First-principles data

rhombohedral AlInPAs [R3m, no. 160], (10-10) in-plane biaxial strain of +2%, no out-of-plane cell relaxation / GFN1-xTB (tight binding) / strain-induced change in total energy: 7.733 meV per atom / mean in-plane stress σ∥ (positive = tensile): 2.533 GPa
Ca2H3AsO6 [P-62m] / r2SCAN (remark: doubtful: two programs disagree under PBEsol) / lowest zone-centre optic mode frequency (negative when imaginary): 69.46 cm^-1 / direction-averaged optical dielectric constant: 3.443 / directionally averaged long-wavelength refractive index: 1.856
boron nitride (BN), 2D form / PBE / IP: 5.8 eV
IrNiCu4Ga4 [P4mm], -0.75% uniaxial strain along [001] / PBEsol / density of electronic states g(E) within roughly 0.2 eV on either side of the Fermi level: 0.436 states/eV per atom / strain-induced change in total energy: 0.088 meV per atom / axial stress under uniaxial loading (tensile positive): -0.336 GPa
tetragonal vanadium niobium oxide VNbO₄ [I-4m2, no. 119], (001) in-plane biaxial strain of -1% / PBEsol / εzz (z normal to the (001) plane): 1.805 %
monoclinic ordered RuCl₁.₅Br₁.₅ [Pm, no. 6], (001) in-plane biaxial strain of -0.5% / PBE+D3(BJ) (remark: doubtful) / density of electronic states g(E) within roughly 0.4 eV on either side of the Fermi level: 0.572 states/eV per atom
CuP2SbSe6 [C2] / PBE+D3(BJ) / formation energy from the elements: -0.1 eV/atom
rhombohedral aluminum carbide, (0001) in-plane biaxial strain of +3% / HSE06 / computed Eg: 2.1 eV [expt.: unstrained Al4C3 (R-3m): band gap 2.3 eV (single crystal, optical absorption)]
TiGeSi [Fdd2], -1.6% biaxial strain in the (001) plane / PET-OMat-S (machine-learned potential) / strain-induced change in total energy: 8.862 meV per atom / mean in-plane stress σ∥ (positive = tensile): -6.059 GPa
cubic tungsten monoxide (WO) [Pm-3m, no. 221] / MACE-MPA-0 (machine-learned potential) / polycrystalline shear modulus in the Voigt-Reuss-Hill approximation: 37.35 GPa / polycrystalline Young's modulus (Hill): 102.6 GPa / stiffness matrix element C11: 200.1 GPa / stiffness matrix element C12: 103.6 GPa / stiffness matrix element C44: 31.43 GPa / Poisson's ratio (Hill): 0.374
orthorhombic PbHfMgSrO₆ [Pmm2, no. 25] / PBEsol / ρ_calc: 6.779 g/cm^3 / average nearest-neighbor distance: 2.095 Å / a: 5.813 Å / b-axis lattice constant: 5.880 Å / c: 4.254 Å / mean bond length between the Pb site and its 5 nearest neighbours: 2.123 Å
Na6O2BrI [P4/mmm], +1% biaxial strain in the (100) plane, other dimensions held / PBE / hole effective mass mh* harmonically averaged over directions: 1.399 m_0 / strain-induced change in total energy: 0.850 meV per atom / mean in-plane stress σ∥ (positive = tensile): 0.702 GPa
Pt3TeO6 [R3] / PBEsol / ρ_calc: 10.39 g/cm^3 / average nearest-neighbor distance: 2.025 Å / a: 5.103 Å / c: 17.20 Å / mean bond length between the Pt site and its 6 nearest neighbours: 2.199 Å
tetragonal zirconium vanadium nitride ZrVN₂ [P4/mmm, no. 123] / HSEsol (remark: doubtful) / magnetization M: 0.5 μB per atom
cubic lead hafnium titanium oxide Pb₂HfTiO₆ [Fm-3m, no. 225] / PBE+U / lowest zone-centre optic mode frequency (negative when imaginary): -118.3 cm^-1
triclinic TiGeSi₂N₄O₂ [P1, no. 1], under uniaxial strain of +1% in the [010] direction / PBE (remark: doubtful) / electron band mass: 1.51 m_0
Bi4AsO4Br [C2/m], -3% biaxial strain in the (001) plane / PBE / maximum distance from Bi to its first-shell neighbors: 2.400 Å / εzz (z normal to the (001) plane): 2.180 %
tetragonal strontium aluminum zirconium oxide SrAl₂ZrO₆ [P4/mmm, no. 123], at p = 8 GPa / rigid-ion Morse (force field) / volume per atom: 10 Å³ per atom
trigonal Hg₃S₂Se [P3m1, no. 156] / Stillinger-Weber (force field) (remark: without LO-TO splitting) / top zone-centre optical mode: 344 cm^-1
tetragonal ordered Sc₀.₅Ga₀.₅N [P4/mmm, no. 123], under uniaxial strain of -0.8% in the [100] direction / PBEsol / strain-induced change in total energy: 0.833 meV per atom / axial stress under uniaxial loading (tensile positive): -3.091 GPa
orthorhombic NbZrTi₂Ge₂Si₆ [C222, no. 21], (010) in-plane biaxial strain of -0.8% / PW91 / density of electronic states g(E) within roughly 0.4 eV on either side of the Fermi level: 0.297 states/eV per atom
rhombohedral molybdenum cobalt nickel silicide Mo₂CoNiSi₂ [R-3m, no. 166], (0001) in-plane biaxial strain of +2% / MACE-MPA-0 (machine-learned potential) (remark: doubtful: it relaxed to a cell whose proportions differ from the given one's by over 8%) / volume per atom: 15 Å³ per atom
tetragonal hafnium zirconium ruthenium nitride Hf₃Zr₃RuN₇ [I4mm, no. 107] / PBE / volume per atom: 12 Å³ per atom
rhombohedral Si₂CGe [R3m, no. 160], under uniaxial strain of +1.5% in the [0001] direction / PBE / average Poisson strain: -0.809 %